{"formula": "Cu2OF3", "sg": "#2", "xc": "r2SCAN meta-GGA", "largest atom-resolved magnetic moment [Bohr magnetons]": 0.78, "saturation magnetic polarisation Js [T]": 0.18, "energy gain of the FM state over the most stable alternative spin configuration [meV per magnetic atom]": 79}
{"formula": "NaCaSbO4", "sg": "Pmc21", "xc": "r2SCAN meta-GGA", "optical permittivity ε_opt": 3.35, "min ω_opt(Γ) [cm⁻¹]": 96, "frequency of the highest optical mode at the Γ point (LO–TO splitting included) [cm⁻¹]": 742, "wavenumber of the lowest infrared-active vibration [cm⁻¹]": 96, "zero-frequency birefringence": 0.82}
{"formula": "Ta2MoB4", "sg": "#71", "xc": "r2SCAN meta-GGA", "formation energy [eV atom⁻¹]": -0.64}
{"formula": "LiZn3", "sg": "#194", "xc": "r2SCAN meta-GGA", "cell volume per atom [Å^3/atom]": 13.8}
{"formula": "Ni6SiTe2", "sg": "#107", "xc": "r2SCAN meta-GGA", "cell volume per atom [Å^3/atom]": 14.1}
{"formula": "Si2P6O3F2", "sg": "#3", "xc": "r²SCAN+rVV10", "formation energy [eV atom⁻¹]": -1.66}
{"formula": "Heusler ScPd2Sn", "sg": "Fm-3m", "xc": "r2SCAN meta-GGA", "formation energy [eV atom⁻¹]": -0.89}
{"formula": "ordered Hf0.2Ti0.8N", "sg": "#166", "xc": "r2SCAN meta-GGA", "D_calc [g/cc]": 7.36, "decomposition energy (negative if stable) [meV/atom]": 30, "cohesive energy [eV atom⁻¹]": 6.81, "Fermi-level density of states [per eV per atom]": 0.41}
{"formula": "Ba2HOBr", "sg": "#67", "xc": "HSE06 hybrid DFT", "calculated band gap [eV]": 4.45}
{"formula": "TeO2", "sg": "#152", "xc": "r²SCAN+rVV10", "pressure coefficient of the mean refractive index [10⁻³ per GPa]": 21.79, "highest photoelastic stress coefficient [per TPa]": 6.19, "highest AO figure of merit for longitudinal acoustic waves [10⁻¹⁵ s³/kg]": 24.7, "largest Brillouin scattering figure of merit n⁷p²/ρv [10⁻⁹ m² s/kg]": 431.9}
{"formula": "YGeAsO6", "sg": "#149", "xc": "HSE06 hybrid DFT", "formation energy [eV atom⁻¹]": -2.20}
{"formula": "KGe2SbTe4", "sg": "#12", "xc": "r²SCAN, of the electrons alone", "refractive index anisotropy (Δn)": 1.539, "refr. index": 4.664}
{"formula": "spinel ZnIn2S4", "experimental value": "band gap 2.0 eV (powder, UV-vis absorption edge)", "xc": "HSE06 hybrid DFT", "calculated band gap [eV]": 2.44}
{"formula": "SrGaSn", "sg": "P63/mmc", "xc": "r²SCAN+rVV10", "D_calc [g/cc]": 5.47, "decomposition energy (negative if stable) [meV/atom]": -20, "cohesive energy [eV atom⁻¹]": 3.47, "Fermi-level density of states [per eV per atom]": 0.17}
{"formula": "ScOI", "sg": "#59", "xc": "r²SCAN+D4", "static k value": 9.4}
{"formula": "Tl2PdCl4", "sg": "#123", "xc": "r²SCAN+rVV10", "calculated minimum direct energy gap [eV]": 1.62}
{"formula": "Mg3Pd2AuH3", "sg": "P-3m1", "xc": "r²SCAN, quasi-harmonic to first order", "direction-averaged linear expansion coefficient αL(300 K) computed with the r2SCAN functional [ppm/K]": 22.3, "average Grüneisen parameter at 300 K (r2SCAN)": 2.21}
{"formula": "AgCdVO4", "sg": "#9", "xc": "r2SCAN meta-GGA", "formation energy [eV atom⁻¹]": -1.73}
{"formula": "YNb2Si2C", "sg": "#123", "xc": "r²SCAN+rVV10", "calculated band gap [eV]": 0.00}
{"formula": "Sc3SnC", "sg": "Pm-3m", "xc": "PBEsol with the coupling to phonons", "electronic specific heat coefficient γ [mJ/(mol K²)]": 7.07}
{"formula": "antiperovskite La3AlN", "sg": "Pm-3m", "xc": "r2SCAN meta-GGA", "cell volume per atom [Å^3/atom]": 26.6}
{"formula": "perovskite CsCaH3", "sg": "#221", "xc": "the Bethe-Salpeter equation (on r²SCAN's bands)", "BSE binding energy of the lowest singlet exciton [eV]": 0.605, "splitting between the lowest singlet and the lowest bright exciton [meV]": 37, "energy of the first non-dark singlet exciton relative to the lowest singlet [meV]": 37, "total oscillator strength f_tot of the first bright exciton [per nm³]": 7.33, "oscillator strength of the first bright exciton along its strongest polarization direction [per nm³]": 7.3, "ΔEST [meV]": 334.8}
{"formula": "K2UTiO6", "sg": "#225", "xc": "r2SCAN meta-GGA", "calculated band gap [eV]": 2.12}
{"formula": "Pb3(AsO4)2", "sg": "#14", "xc": "r²SCAN+rVV10", "net spin moment [μB/atom]": 0.00}